Simulation summary

- B$_{3}$P$_{2}$Sb (P3m1), (0001) biaxial strain, ε = +1.5%: HSE06 calculated minimum direct band gap 2.109 eV
- CdZn$_{2}$STe$_{2}$ (I$\bar{4}$m2), uniaxial ε_[001] = +3%, ε$_{⊥}$ = 0: HSE06 calculated minimum direct band gap 1.537 eV, strain energy per atom 5.248 meV/atom, uniaxial normal stress (compression negative) 2.006 GPa
- HfSnO$_{4}$ (P2$_{1}$/c): r2SCAN calculated E$_{gap}$ 3.3 eV
- In$_{4}$Sn$_{4}$BiSb$_{3}$ (P$\bar{4}$3m): HSE06 maximum zone-centre vibrational frequency of the computational cell 106.8 1/cm
- ordered Ga$_{0.4}$Al$_{0.6}$P (R3m), external pressure of 4 GPa: PBEsol static dielectric constant κ 11
- selenium dioxide (Fdd2): r2SCAN theoretical density 4.341 g cm⁻³, lattice parameter a 8.026 angstrom, unit-cell edge length b 9.976 angstrom, length of lattice vector c 4.242 angstrom, average distance from the Se site to its 4 nearest neighbors 1.893 angstrom [lab value: SeO2 (selenolite, tetragonal, P42/mbc): density 4.161 g/cm³ (299 K, X-ray diffraction)]
- ordered Sc$_{2}$Hf$_{0.5}$Ti$_{0.5}$In$_{3}$ (I4/mmm), +2.25% biaxial strain parallel to (001), zero out-of-plane strain: PBEsol+DMFT maximum PM-phase persistent d-shell moment 0.564 μ_B, largest instantaneous d-electron local moment 1.701 μ_B, mass enhancement factor 1.106
- B2 CuPd (Pm$\bar{3}$m): PBEsol V/N 13 Å³ per atom [lab value: volume 13.34 Å³/atom (diffraction)]
- La2NiZn (Amm2), at 6 GPa: PET-OMat-S (machine-learned potential) lowest optical-branch frequency at the BZ center (negative for an imaginary mode) 66.78 1/cm
- Ba$_{2}$HgCu (R3m): AM05 near-Fermi-level density of states (DOS, window half-width ≈ 0.2 eV) 0.742 states/eV per atom, average v$_{F}$ 4.323 10⁵ m/s, C$_{44}$ 1.49 GPa
- In$_{5}$NAs$_{4}$ (Imm2): SCAN+rVV10 V/N 25 Å³ per atom
- silver aluminum telluride (I$\bar{4}$2d), (110) biaxial strain, ε = +1.6%: r2SCAN+D3(BJ) calculated minimum direct band gap 1.693 eV [lab value: unstrained AgAlTe2 (I-42d): band gap 2.3 eV]
- chalcopyrite copper gallium sulfide: r2SCAN lowest optical-branch frequency at the BZ center (negative for an imaginary mode) 83.64 1/cm
- gallium trichloride (P$\bar{1}$), external pressure of 1.5 GPa: r2SCAN+D3(BJ) (remark: doubtful) lattice parameter a 6.784 angstrom, average nearest-neighbor distance 2.147 angstrom, distance from gallium to the closest atom in its first coordination shell 2.102 angstrom, maximum first-shell bond length around gallium 2.342 angstrom
- Y2Sc2CAs2 (I4/mmm): PET-OMAD-S (machine-learned potential) (remark: without LO-TO splitting) ω$_{max}$(Γ) 583 1/cm
- ordered NaCd$_{0.5}$Zn$_{1.5}$Al$_{0.5}$Ga$_{0.5}$Se$_{4}$ (P1): MACE-MPA-0 (machine-learned potential) enthalpy of formation -0.8 eV per atom